Computed values

NbS₂Cl₂ (space group C2/m, No. 12) was studied in PBE+D3(BJ) (remark: doubtful), where its conduction-band effective mass equals 2.28 m₀. Pd₆Ge₂Si (space group P6̄2m, No. 189) ((0001) in-plane biaxial strain of +2.4%) was studied in DFT (PBE), where its N(E) within ~0.2 eV of EF equals 0.259 states/eV per atom and its ⟨σ∥⟩ (tension positive) equals 2.314 GPa. 14H-SiC ((101̄0) in-plane biaxial strain of +1.5%) was studied in GFN1-xTB (tight binding), where its elastic strain energy equals 6.990 meV per atom and its ⟨σ∥⟩ (tension positive) equals 6.507 GPa. aluminum indium nitride (AlIn₂N₃) (space group P3̄m1, No. 164) was studied in MACE-MPA-0 (machine-learned potential), where its bulk modulus B0 equals 196 GPa. Within DFT (PBEsol), ordered Si₀.₅Ge₀.₅ (space group P3̄m1, No. 164) ((0001) in-plane biaxial strain of -1.2%) is found to have a lowest zone-center optical phonon frequency (negative if imaginary) of 52.24 cm^-1. Within r2SCAN meta-GGA, Zn₂Al₅ intermetallic (space group C2/m, No. 12) (+3% (001) biaxial strain, out-of-plane dimension fixed) is found to have a mean nearest-neighbour distance of 2.800 Å, a shortest Al–neighbor distance in the first coordination shell of 2.808 Å and a distance from aluminum to the furthest atom in its first coordination sphere of 2.929 Å. Within mBJ, ordered InGa₀.₅Al₀.₅O₃ (space group Cm, No. 8) ((001) in-plane biaxial strain of +1%) is found to have a calculated electronic band gap of 3.44 eV. trigonal GeSb₄Te₇ ((0001) in-plane biaxial strain of +1.2%) was studied in HSE03, where its calculated lowest direct bandgap equals 0.347 eV. Within r2SCANh, cubic CaTiO₃ (space group Pm3̄m, No. 221) is found to have a calculated electronic band gap of 3.17 eV. Experiment gives CaTiO3 (Pnma) a band gap of 3.3 eV (powder, diffuse reflectance). Within DFT (PBEsol), strontium zirconium ruthenium oxide (Sr₂ZrRuO₆) (space group I4/m, No. 87) is found to have a N(E) within ~0.2 eV of EF of 0.271 states/eV per atom, a DOS spin polarization near EF of -92.96 % and a largest on-site spin moment of 1.345 μB. Within r2SCAN meta-GGA, Mg2Ni9O13 (space group C2/m) is found to have a total magnetic moment per atom of 0.58 μB/atom. β-WB (space group Cmcm, No. 63) (-0.75% axial strain in the [001] direction) was studied in rev-vdW-DF2, where its N(E) within ~0.2 eV of EF equals 0.406 states/eV per atom and its Fermi-surface average of vF equals 6.660 10⁵ m/s. Within PET-MAD-S 1.6 (machine-learned potential), Mg₂Pb intermetallic (space group P3̄m1, No. 164) is found to have a lowest zone-center optical phonon frequency (negative if imaginary) of 63.06 cm^-1. Within optB88-vdW, Zr₂CN (space group R3̄m, No. 166) (remark: doubtful: it includes the strain energy of another functional's geometry) is found to have a formation energy of -1.55 eV per atom. AgAsBr₄ (space group R3̄m, No. 166) was studied in DFT-LDA (remark: doubtful), where its N(E) within ~0.2 eV of EF equals 0.565 states/eV per atom. Within MACE-MPA-0 (machine-learned potential), WSiC₂ (space group P6₃mc, No. 186) ((0001) in-plane biaxial strain of -1%) is found to have a lowest zone-center optical phonon frequency (negative if imaginary) of 65.37 cm^-1.